Simulation summary

SrCd in Pm3̄m, No. 221, [001], [110] shear strain component = +2.25% | r²SCAN | density of states within about 0.2 eV of the Fermi level 0.688 states/eV per atom | mean Fermi velocity 6.244 10⁵ m/s | energy relative to the unstrained cell 1.059 meV/atom | shear stress 0.457 GPa
VN in P-62m | PBEsol | density of states within about 0.2 eV of the Fermi level 0.278 states/eV per atom | Drude plasma energy (mean over directions) 3.124 eV | Drude plasma energy (in the basal plane) 3.254 eV | Drude plasma energy (along c) 2.845 eV | resistivity times mean free path, ρλ (mean over directions) 18.78 10⁻¹⁶ Ω m² | resistivity times mean free path, ρλ (in the basal plane) 17.08 10⁻¹⁶ Ω m²; vs experimental value: VN (Fm-3m): plasma energy = 8.04 eV (film, 295 K, Drude-Lorentz fit to published optical spectra), plasma energy = 6.4 eV (film, 300 nm, spectroscopic ellipsometry)
AlB2-type YB₂ in P6/mmm, No. 191, -3.6% (0001) biaxial strain, out-of-plane dimension fixed | PBEsol | density of states within about 0.2 eV of the Fermi level 0.382 states/eV per atom | mean Fermi velocity 5.639 10⁵ m/s | Drude plasma energy (mean over directions) 5.640 eV | Drude plasma energy (in the basal plane) 5.984 eV | Drude plasma energy (along c) 4.881 eV | resistivity times mean free path, ρλ (mean over directions) 9.911 10⁻¹⁶ Ω m²
HfPd2Si2 in I4/mmm | WC | density of states within about 0.2 eV of the Fermi level 0.489 states/eV per atom
AgCuAl₃ in P3m1, No. 156 | LDA | density of states within about 0.2 eV of the Fermi level 0.275 states/eV per atom
antifluorite Ir₂P | PBE | density of states within about 0.2 eV of the Fermi level 0.305 states/eV per atom | mean Fermi velocity 9.762 10⁵ m/s | Drude plasma energy (mean over directions) 7.583 eV | resistivity times mean free path, ρλ (mean over directions) 9.356 10⁻¹⁶ Ω m²
AlAg in P3m1, No. 156, using the AlCu cell parameters | PBE | density of states within about 0.2 eV of the Fermi level 0.245 states/eV per atom
Al in Fm-3m, at 3 GPa | r²SCAN | density of states within about 0.2 eV of the Fermi level 0.346 states/eV per atom | mean Fermi velocity 15.32 10⁵ m/s | Drude plasma energy (mean over directions) 12.36 eV | resistivity times mean free path, ρλ (mean over directions) 5.390 10⁻¹⁶ Ω m²; vs experimental value: Al (Fm-3m) at ambient pressure: plasma energy = 14.98 eV, product of resistivity and mean free path = 7.6 10⁻¹⁶ Ω m² (single crystal, by Fuchs' model, residual resistivity against thickness)
CsCl-type AuLu | PBEsol | density of states within about 0.2 eV of the Fermi level 0.475 states/eV per atom | mean Fermi velocity 7.280 10⁵ m/s | Drude plasma energy (mean over directions) 5.909 eV | resistivity times mean free path, ρλ (mean over directions) 11.33 10⁻¹⁶ Ω m²
Li in Im3̄m, No. 229, (001) in-plane biaxial strain of -3% | optB88-vdW | density of states within about 0.2 eV of the Fermi level 0.489 states/eV per atom | mean Fermi velocity 8.200 10⁵ m/s | Drude plasma energy (mean over directions) 6.721 eV | Drude plasma energy (in the basal plane) 6.735 eV | Drude plasma energy (along c) 6.694 eV | resistivity times mean free path, ρλ (mean over directions) 9.324 10⁻¹⁶ Ω m²; vs experimental value: unstrained Li (Im-3m): plasma energy = 6.4 eV (Drude fit to optical data), plasma energy = 6.4 eV (by fitting optical data)
VWCP in R3m, No. 160 | PBE | density of states within about 0.2 eV of the Fermi level 0.518 states/eV per atom | mean Fermi velocity 3.462 10⁵ m/s
cubic TaC, (001) in-plane biaxial strain of -0.8% | PBEsol | density of states within about 0.2 eV of the Fermi level 0.309 states/eV per atom | mean Fermi velocity 9.693 10⁵ m/s | Drude plasma energy (mean over directions) 8.407 eV | Drude plasma energy (in the basal plane) 8.442 eV | Drude plasma energy (along c) 8.338 eV | resistivity times mean free path, ρλ (mean over directions) 6.819 10⁻¹⁶ Ω m²; vs experimental value: unstrained TaC (Fm-3m): plasma energy = 7.9 eV (fit to optical phase data)
Cu, 16 GPa | PBEsol | density of states within about 0.2 eV of the Fermi level 0.284 states/eV per atom | mean Fermi velocity 11.12 10⁵ m/s | Drude plasma energy (mean over directions) 9.425 eV | resistivity times mean free path, ρλ (mean over directions) 6.187 10⁻¹⁶ Ω m²; vs experimental value: Cu (Fm-3m) at ambient pressure: plasma energy = 8.7 eV (Drude fit with constant interband permittivity)
ScB₂C₂ in P4/mbm, No. 127 | r²SCAN | density of states within about 0.2 eV of the Fermi level 0.179 states/eV per atom
MoAg in Pmma, No. 51, using the MoIr cell parameters | PBE | density of states within about 0.2 eV of the Fermi level 0.708 states/eV per atom | mean Fermi velocity 4.486 10⁵ m/s
TiH₂ in I4/mmm, No. 139, using the HfH₂ cell parameters | r²SCAN | density of states within about 0.2 eV of the Fermi level 0.283 states/eV per atom | mean Fermi velocity 2.973 10⁵ m/s
Nb₂AlC in P6₃/mmc, No. 194, using the Nb₂SC cell parameters | r²SCAN | density of states within about 0.2 eV of the Fermi level 0.338 states/eV per atom
α-Ti in P63/mmc, +3% biaxial strain in the (0001) plane, other dimensions held | PBEsol | density of states within about 0.2 eV of the Fermi level 1.122 states/eV per atom | mean Fermi velocity 2.647 10⁵ m/s | Drude plasma energy (mean over directions) 3.855 eV | Drude plasma energy (in the basal plane) 3.920 eV | Drude plasma energy (along c) 3.721 eV | resistivity times mean free path, ρλ (mean over directions) 11.57 10⁻¹⁶ Ω m²; vs experimental value: unstrained Ti (P63/mmc): plasma energy = 2.52 eV (Drude fit by eye to infrared optical constants)
LaAgPb2 in P4/nmm | PBEsol+SOC | density of states within about 0.2 eV of the Fermi level 0.528 states/eV per atom
half-Heusler YAuPb | LAK | density of states within about 0.2 eV of the Fermi level 0.025 states/eV per atom
rock-salt SnAs, +2% uniaxial strain parallel to [001] | PBE | density of states within about 0.2 eV of the Fermi level 0.338 states/eV per atom | mean Fermi velocity 14.09 10⁵ m/s | energy relative to the unstrained cell 3.888 meV/atom | uniaxial stress, positive in tension 2.444 GPa
Al2PSb in R3m, on the lattice of Al2PAs | r²SCAN+D4 | density of states within about 0.2 eV of the Fermi level 0.049 states/eV per atom
ZrWGe₂ in P6̄m2, No. 187 | PBEsol | density of states within about 0.2 eV of the Fermi level 0.873 states/eV per atom | mean Fermi velocity 3.759 10⁵ m/s | Drude plasma energy (mean over directions) 4.568 eV | Drude plasma energy (in the basal plane) 4.476 eV | Drude plasma energy (along c) 4.747 eV | resistivity times mean free path, ρλ (mean over directions) 10.32 10⁻¹⁶ Ω m²
Ir2CS in P63/mmc | LDA | density of states within about 0.2 eV of the Fermi level 0.528 states/eV per atom
AlB2-type MoB₂ | PBE | density of states within about 0.2 eV of the Fermi level 0.500 states/eV per atom | mean Fermi velocity 6.372 10⁵ m/s
TiAl3-type TaGa₃ | PBEsol | density of states within about 0.2 eV of the Fermi level 0.194 states/eV per atom | Drude plasma energy (mean over directions) 2.637 eV | Drude plasma energy (in the basal plane) 2.635 eV | Drude plasma energy (along c) 2.641 eV | resistivity times mean free path, ρλ (mean over directions) 37.60 10⁻¹⁶ Ω m² | resistivity times mean free path, ρλ (in the basal plane) 41.51 10⁻¹⁶ Ω m²
purple gold (AuAl₂), 7.5 GPa | r²SCAN | density of states within about 0.2 eV of the Fermi level 0.285 states/eV per atom | mean Fermi velocity 11.26 10⁵ m/s | Drude plasma energy (mean over directions) 7.824 eV | resistivity times mean free path, ρλ (mean over directions) 9.913 10⁻¹⁶ Ω m²
VTiNbN3 in I4mm | PW91 | density of states within about 0.2 eV of the Fermi level 0.629 states/eV per atom
B2 TiRu in Pm3̄m, No. 221, 3 GPa | PBEsol | density of states within about 0.2 eV of the Fermi level 0.268 states/eV per atom | mean Fermi velocity 6.771 10⁵ m/s | shear modulus (Hill average) 122.1 GPa | Young's modulus (Hill average) 314.5 GPa | elastic constant C11 470.2 GPa | elastic constant C12 136.3 GPa
hcp Mg in P63/mmc | PBE | density of states within about 0.2 eV of the Fermi level 0.424 states/eV per atom | Drude plasma energy (mean over directions) 7.822 eV | Drude plasma energy (in the basal plane) 7.560 eV | Drude plasma energy (along c) 8.323 eV | resistivity times mean free path, ρλ (mean over directions) 9.503 10⁻¹⁶ Ω m² | resistivity times mean free path, ρλ (in the basal plane) 9.984 10⁻¹⁶ Ω m²
Rb3As in P63/mmc, on the lattice of K3As | PBE (remark: doubtful) | density of states within about 0.2 eV of the Fermi level 0.047 states/eV per atom
B1 TiC | RPBE | density of states within about 0.2 eV of the Fermi level 0.150 states/eV per atom | mean Fermi velocity 5.734 10⁵ m/s | Drude plasma energy (mean over directions) 3.599 eV | resistivity times mean free path, ρλ (mean over directions) 23.44 10⁻¹⁶ Ω m²